First-principles data

* tetragonal Hg3Zn2Te5(100) in I-4m2, 8.9 Å thick film: HISS calculated smallest direct gap 1.829 eV
* monoclinic Hf2SSe3 in P2_1/m, free-standing 2D crystal, layer count 2: HSE06+D3(BJ) calculated smallest direct gap 1.400 eV, directionally averaged hole effective mass (harmonic mean) 0.205 m0 [experiment: bulk Hf2SSe3 (alloy, P-3m1): band gap 1.35 eV (300 K, optical absorption edge)]
* orthorhombic K3F2Br in Immm: HSE06 calculated smallest direct gap 5.839 eV
* MgSnBi2 in I-42d, (110) surface, 9.5 Å film: HSE06 calculated smallest direct gap 0.967 eV
* hexagonal CsZnAs(11-20) in P-6m2, 10.6 Å thick film: HSE06 calculated smallest direct gap 1.707 eV
* orthorhombic SrMg2O3(010) in Immm, 4.1 Å thick film: HISS+SOC calculated smallest direct gap 5.084 eV
* ZrSe2I2 in C2/m, sheet, 4 layers: HSE06+D3 calculated smallest direct gap 2.055 eV
* tetragonal Pb5Se2Te3 in I4/mmm: HISS calculated smallest direct gap 0.962 eV
* GaAl4N5 in Immm, (001) surface, 14.4 Å film: HSE06 calculated smallest direct gap 2.338 eV
* orthorhombic CsBeF3(100) in P2_12_12_1, 9.6 Å thick film: HISS+SOC calculated smallest direct gap 8.730 eV
* CdHgS2, slab cut parallel to the (100) plane, parent-cubic {110} orientation, thickness of about 10 Å, with replacement of the outermost sulfur by tellurium: HSE06 calculated smallest direct gap 1.294 eV
* tetragonal Cs2SnBr4I2 in I4/mmm: HSE12 calculated smallest direct gap 2.263 eV [experiment: Cs2SnBr4I2 (alloy, Fm-3m): band gap 1.63 eV (film, from diffuse reflectance spectra)]